Within DFT (PBEsol), PtNiAl2 intermetallic in No. 31 is found to have a density of states within about 0.2 eV of the Fermi energy of 0.351 states/eV per atom.
Within DFT (PBE), GePdNi2Si4 in No. 6 is found to have a density of states within about 0.2 eV of the Fermi energy of 0.366 states/eV per atom.
fcc palladium was studied in PW91, where its density of states within about 0.2 eV of the Fermi energy equals 2.244 states/eV per atom, its mean Fermi velocity ⟨v_F⟩ equals 2.709 10⁵ m/s, its G_H equals 39.31 GPa, its VRH Young's modulus equals 109.3 GPa, its single-crystal elastic constant C11 equals 192.1 GPa and its single-crystal elastic constant C12 equals 154.3 GPa. As measured, it has a shear modulus of 50 GPa (fcc, 293 K), a Young's modulus of 121 GPa (fcc, 293 K, dynamic), a C11 of 234.1 GPa and a C12 of 176.04 GPa (single crystal, 300 K).
copper tin oxide (CuSn3O4) in No. 25 (same cell size and shape as CdSn3O4) was studied in r2SCAN+D3(BJ), where its density of states within about 0.2 eV of the Fermi energy equals 0.252 states/eV per atom.
Li2RhIn in F-43m was studied in rev-vdW-DF2, where its density of states within about 0.2 eV of the Fermi energy equals 0.368 states/eV per atom and its mean Fermi velocity ⟨v_F⟩ equals 7.393 10⁵ m/s.
CoNiAl2 intermetallic in No. 31 was studied in DFT (PBEsol), where its density of states within about 0.2 eV of the Fermi energy equals 0.649 states/eV per atom.
Within DFT (PBEsol), Ni2InSn intermetallic in No. 99 (under 4 GPa) is found to have a density of states within about 0.2 eV of the Fermi energy of 0.382 states/eV per atom and a mean Fermi velocity ⟨v_F⟩ of 5.997 10⁵ m/s.
ScFeGe in P-62m (-1.6% uniaxial strain along [0001]) was studied in DFT (PBE), where its density of states within about 0.2 eV of the Fermi energy equals 1.049 states/eV per atom, its spin polarization near E_F equals -50.02 %, its maximum site-projected spin moment equals 1.906 Bohr magnetons, its strain energy per atom equals 1.619 meV/atom and its axial stress under uniaxial loading (tensile positive) equals -1.644 GPa. When ScFeGe (P-62m) is measured, the ordered moment is 0.53 μB (for Fe, at 4 K, by neutron diffraction, on a single crystal).